Calculated properties

We ran rVV10 on a neutral Ru vacancy (site 1 of 3) in Ti4Ru5Si (space group P4/mmm) (40-atom cell) and found that its density of states N(E) averaged over approximately EF ± 0.4 eV is 0.360 states/eV per atom.
When the (110) surface of YZr4Ru5 (space group P4/mmm) (6.9 Å film) is calculated with HSE, the density of states N(E) averaged over approximately EF ± 0.2 eV is 0.686 states/eV per atom.
We ran optB88-vdW on Ca substituting for Y in Mg4LaY (space group F-43m) (1 in 8) and found that its density of states N(E) averaged over approximately EF ± 0.4 eV is 0.990 states/eV per atom.
We ran r²SCAN on the (10-10) surface of Ti2AlN (space group P63/mmc) (5.1 Å film) and found that its surface energy per unit area is 2.47 J/m2.
When a (11-20) slab of 3R-CaGe2 (space group R-3m) (9.9 Å thick film) is calculated with r²SCAN+rVV10, the electron work function is 3.79 eV.
When a Zn atom occupying an Ag lattice site (ZnAg) in Ag2CO3 (space group P21/m) (1 in every 12 substituted) is calculated with r²SCAN, the unit-cell edge length a is 3.183 Å, the b lattice parameter is 9.748 Å, the c-axis length is 4.860 Å, the ⟨d⟩ from the doped site to its 3 NNs is 2.022 Å and the relative change in mean atomic volume is 0.034 %.
We ran HSE on Ir substituting for Ag in φ-AgIn2 (space group I4/mcm) (1 in 8) and found that its substitution energy E_sub is -0.64 eV.
When a (1 0 0) slab of ScAgGa (space group Immm) (8.9 Å thick film) is calculated with HISS, the density of states N(E) averaged over approximately EF ± 0.2 eV is 0.542 states/eV per atom.
We ran PBEsol+D3 on a Br atom occupying a P lattice site (BrP) in chalcopyrite-type ZnSiP2 (1 in every 16 substituted) (remark: doubtful: it includes the strain energy of another functional's geometry) and found that its substitution energy E_sub is 1.55 eV.
We ran r²SCAN on YCuSe2 (space group P2/m) and found that its electron effective mass is 0.37 mₑ.
When SiGe3C4 (space group Amm2) is calculated with r²SCAN, the mean interatomic distance between germanium and its 4 nearest neighbouring atoms is 1.974 Å.
We ran GGA-PBEsol on a Sn atom occupying a Si lattice site (SnSi) in B20 NiSi (x_Sn = 25%) and found that its density of states N(E) averaged over approximately EF ± 0.4 eV is 0.426 states/eV per atom.
We ran HSE on a neutral H interstitial (H(i)) in CaScPt2Al (space group I-4m2) (relative to the pure elements, supercell of 25 atoms) (remark: doubtful: it includes the strain energy of another functional's geometry) and found that its formation enthalpy is 0.01 eV.
When a neutral Zr-site vacancy (VZr) in Cs2ZrSe3 (space group Cmcm) (24 atoms/cell) is calculated with HISS+SOC, the computed largest energy gap near the Fermi level is 1.642 eV and the computed E_gap (HOMO-LUMO) is 1.642 eV.
We ran HSE on Se substituting for Te in a sheet of WTe2 (4.17% Se) (remark: doubtful) and found that its computed largest energy gap near the Fermi level is 1.555 eV and its computed E_gap (HOMO-LUMO) is 1.555 eV.
When a neutral Fe vacancy in FeCr2O4 (space group Cmcm) (42-atom cell) is calculated with HSE, the computed largest energy gap near the Fermi level is 1.134 eV, the computed E_gap (HOMO-LUMO) is 0.973 eV, the cell spin magnetic moment is 2 μB and the largest on-site spin moment is 4.016 μB. Experimentally, undoped FeCr2O4 (Fddd) has a band gap of 2.5 eV (single crystal, 10 K, optical conductivity onset from reflectivity).